Simulation summary

At the DFT (PBEsol) level, Sr₂Y₂O₅ (space group C2/m) (remark: without LO-TO splitting) shows an ω_max(Γ) of 524 cm⁻¹.
According to DFT (PBEsol), MgBeSi2P4 (space group I-4) has an average volume per atom of 18.6 Å3/atom.
At the SCAN level, RhSn (space group P6₃/mmc) shows a calculated E_g of 0.00 eV.
According to HSE06+D3, CH4 (space group I-43m) (at 1 GPa) (remark: without LO-TO splitting) has an ω_max(Γ) of 3181 cm⁻¹.
According to DFT (r2SCAN), Ta₃As (space group Pm-3n) (with the lattice vectors of V₃As) (remark: doubtful; without LO-TO splitting) has an ω_max(Γ) of 350 cm⁻¹.
According to hybrid DFT (HSE06), Ti2MoZn (space group Fm-3m) (remark: doubtful: it includes the strain energy of another functional's geometry) has a formation enthalpy of -0.14 eV/atom.
At the DFT (LDA) level, Br₃F (space group Cmc2₁) (at a pressure of 6 GPa) shows a lowest optical phonon frequency at Γ (imaginary shown as negative) of 41.48 cm⁻¹.
At the OFR2 level, tetragonal VIr (+0.5% equibiaxial strain in (100)) shows an average volume per atom of 13.6 Å3/atom. In experiments on unstrained VIr (P4/mmm), the volume is 13.79 Å³/atom (diffraction).
According to DFT (r2SCAN), Sn₂CGe (space group P3m1) has a DOS near E_F (about ±0.4 eV) of 0.162 states/eV per atom.
According to DFT (PBEsol), Ta4CP2N (space group P-3m1) has a formation enthalpy of -0.86 eV/atom.
At the HSE12s level, Ni5Au (space group P4/mmm) (remark: doubtful: the cell isn't fully relaxed) shows a DOS near E_F (about ±0.2 eV) of 0.309 states/eV per atom, a spin polarisation of the electronic states near the Fermi level of -31.55 % and a largest local spin magnetic moment μ_spin of 1.245 Bohr magnetons.
At the DFT (r2SCAN) level, Y2BiSbSe6 (space group Pm) shows an average volume per atom of 27.2 Å3/atom.
At the DFT (r2SCAN) level, MoRh2Al (space group P4/mmm) shows a ρ_calc of 9.836 g/cm3, an average nearest-neighbor distance ⟨d_NN⟩ of 2.605 angstrom, an a-axis length of 2.825 angstrom, a cell length c of 6.956 angstrom and a mean bond length between the Rh site and its 14 nearest neighbours of 2.818 angstrom.
At the DFT (r2SCAN) level, RuRh₃Al₄ (space group P4/mmm) (with the lattice vectors of RuCo₃Al₄) shows an average nearest-neighbor distance ⟨d_NN⟩ of 2.469 angstrom and a mean bond length between the Rh site and its 14 nearest neighbours of 2.654 angstrom.
According to DFT (PBEsol), CoPtSi₂ (space group Pmn2₁) has a lowest optical phonon frequency at Γ (imaginary shown as negative) of 87.39 cm⁻¹, a dimensionless electron–phonon coupling λ_el-ph of 0.257 and a mean free path l_e of conduction electrons at 300 K of 9.323 nm.
According to hybrid DFT (HSE06), Sn₄AsIBr₄ (space group Cm) has a calculated E_g of 0.96 eV.